DFT results

Calculations on cubic NaMgAs in F-43m, No. 216 with r2SCAN meta-GGA yield an enthalpy of formation of -0.71 eV per atom.
With GGA-PBE, we obtain for hexagonal FeBe3 in P63/mmc, No. 194 (no spin) an enthalpy of formation of -0.16 eV per atom.
With GGA-PBE, we obtain for orthorhombic Cu2B2SeS3 in Pmn21, No. 31 an enthalpy of formation of -0.23 eV per atom.
With r2SCAN+rVV10, we obtain for rhombohedral PbMnI4 in R-3m, No. 166 an enthalpy of formation of -0.75 eV per atom.
Calculations on tetragonal LaZnSi in I41md, No. 109 with r2SCAN meta-GGA yield an enthalpy of formation of -0.71 eV per atom.
Calculations on Fe4BN4 in I-4 with r2SCAN meta-GGA yield an enthalpy of formation of -0.14 eV per atom.
Calculations on tetragonal Na2W5O15 in I4mm, No. 107 (no spin) with r2SCAN meta-GGA yield an enthalpy of formation of -2.24 eV per atom.
Calculations on β-Mg2P2O7 in C2/m, No. 12 with r2SCAN meta-GGA yield an enthalpy of formation of -2.77 eV per atom.
With r2SCAN+rVV10, we obtain for tetragonal Lu3H2O3F in P42mc, No. 105 an enthalpy of formation of -3.04 eV per atom.
Calculations on KNaCuAu3 in R3m with r2SCAN meta-GGA yield an enthalpy of formation of -0.24 eV per atom.
Calculations on triclinic MnFeRe2O8 in P-1, No. 2 with r2SCAN+U yield an enthalpy of formation of -1.82 eV per atom.
With r2SCAN+U, we obtain for monoclinic BaWF6 in C2/m, No. 12 an enthalpy of formation of -3.34 eV per atom.
With HSE06+D3, we obtain for trigonal Zn3MnO4 in P3m1, No. 156 an enthalpy of formation of -1.65 eV per atom.
With r2SCAN meta-GGA, we obtain for ζ-Ta4C3 in R-3m, No. 166 an enthalpy of formation of -0.71 eV per atom.
Calculations on orthorhombic HfFeP in Pnma, No. 62 (no spin) with r2SCAN meta-GGA yield an enthalpy of formation of -0.92 eV per atom.
With r2SCAN meta-GGA, we obtain for tetragonal YPdCdGe2 in I-4m2, No. 119 an enthalpy of formation of -0.58 eV per atom.
With r2SCAN meta-GGA, we obtain for HfAsTe in Immm an enthalpy of formation of -0.90 eV per atom.
Calculations on orthorhombic LaPtAu in Ima2, No. 46 with r2SCAN+rVV10 yield an enthalpy of formation of -0.95 eV per atom.
Calculations on orthorhombic Cs2PdBr4 in Cmce, No. 64 (no spin) with r2SCAN+rVV10 yield an enthalpy of formation of -1.39 eV per atom.
Calculations on orthorhombic CaMo2O7 in Cmme, No. 67 with r2SCAN meta-GGA yield an enthalpy of formation of -2.44 eV per atom.
With r2SCAN+U, we obtain for orthorhombic MnVSiO4 in Imma, No. 74 an enthalpy of formation of -2.54 eV per atom.
Calculations on chalcopyrite CuBSe2 in I-42d, No. 122 with r2SCANh yield an enthalpy of formation of -0.23 eV per atom.
Calculations on NaGeB3 in Cm with r2SCAN meta-GGA yield an enthalpy of formation of -0.10 eV per atom.
Calculations on Na2Ac2V3O10 in I4/mmm with r2SCAN+U yield an enthalpy of formation of -2.85 eV per atom.
Calculations on orthorhombic LiMnO2 in Pmma, No. 51 with r2SCAN+U yield an enthalpy of formation of -2.11 eV per atom. When LiMnO2 (Pmmn) is measured, the formation enthalpy is -839.4 kJ/mol (powder, 300 K).
Calculations on BaSi2 in P4332 with r2SCAN meta-GGA yield an enthalpy of formation of -0.43 eV per atom. In the lab, BaSi2 (Pnma) shows a formation enthalpy of -140 kJ/mol (powder, Knudsen effusion vapour pressures).
Calculations on hexagonal V5Sn3Sb in P63/mcm, No. 193 with GGA-PBEsol yield an enthalpy of formation of 0.12 eV per atom.
With r2SCAN meta-GGA, we obtain for cubic Rb2HfF6 in Fm-3m, No. 225 an enthalpy of formation of -3.65 eV per atom.
Calculations on orthorhombic Ni5Nb2O10 in Cmmm, No. 65 with r2SCAN+U yield an enthalpy of formation of -1.76 eV per atom.
Calculations on cubic CsFeO2 in Fd-3m, No. 227 with HSE06 hybrid DFT yield an enthalpy of formation of -1.73 eV per atom.
With r2SCAN meta-GGA, we obtain for trigonal Tl4MnS3 in P-3m1, No. 164 an enthalpy of formation of -0.57 eV per atom.
Calculations on rhombohedral Cd2TiGeO6 in R-3, No. 148 with HSE06 hybrid DFT yield an enthalpy of formation of -1.88 eV per atom.